## PbZnTe₂ [R3̄m]
DFT-LDA results
volume: 27 Å³ per atom

## CdZnS₂ [P3m1], under uniaxial strain of -2.4% in the [0001] direction
GGA-PBE results
energy relative to the unstrained cell: 3.903 meV/atom
uniaxial stress, positive in tension: -2.159 GPa

## Ni₄Cd₃Ge₃ [P2/m], under 10 GPa
r2SCAN meta-GGA results
density of states within about 0.2 eV of the Fermi level: 0.305 states/eV per atom

## K₄CrPtF₁₂ [R3̄m]
PW91 results
remark: doubtful
density of states within about 0.4 eV of the Fermi level: 0.217 states/eV per atom
spin polarisation near the Fermi level: 98.25 %

## AgSbO3 [R-3], on the lattice of KSbO3
HSE06 hybrid DFT results
computed band gap: 1.9 eV
experimental value: unstrained AgSbO3 (ilmenite, R-3): band gap = 2.5 eV (ceramic, 300 K, spectroscopic ellipsometry)

## MnSe [P6₃/mmc], under uniaxial strain of +1% in the [0001] direction
GGA-PBE results
magnetic moment: 0.0 μB per atom

## GeSi₂O₆ [C2], (001)-plane biaxial strain: +1%
rigid-ion Morse (force field) results
energy relative to the unstrained cell: 0.610 meV/atom
mean in-plane stress, positive in tension: 0.703 GPa

## SnBi₂Sb₂Te₇ [P3m1], (0001)-plane biaxial strain: +2.4%
rev-vdW-DF2 results
strain normal to the (0001) plane: -2.668 %

## TaNbAsP [Cm], under uniaxial strain of +1.2% in the [010] direction
r2SCAN meta-GGA results
energy relative to the unstrained cell: 1.500 meV/atom
uniaxial stress, positive in tension: 2.251 GPa

## CdI2-type MgBr2 [P-3m1]
PBEsol+D3 results
volume: 26 Å³ per atom

## LiAg₂Sn [Pm3̄m]
r2SCAN meta-GGA results
volume: 18 Å³ per atom
experimental value: LiAg2Sn (Fm-3m): volume = 17.90 Å³/atom (293 K, diffraction)

## MgNi₃O₄ [R3̄m]
GGA-PBEsol results
electron effective mass: 1.19 electron masses

## thiospinel FeIn₂S₄, under uniaxial strain of +3.6% in the [001] direction, other dimensions fixed
GGA-PBEsol results
magnetic moment: 0.6 μB per atom

## BiTeCl, isolated sheet, +0.8% uniaxial strain along the shortest lattice vector
SCAN results
energy relative to the unstrained cell: 0.165 meV/atom
uniaxial stress, positive in tension: 0.189 N/m

## YAlO₃ [R3̄c]
GGA-PBE results
volume: 10 Å³ per atom
experimental value: YAlO3 (P63/mmc): volume = 12.34 Å³/atom (diffraction)

## RuIr [P4/mmm]
GGA-PBE results
remark: without LO-TO splitting
highest zone-center phonon: 167 cm⁻¹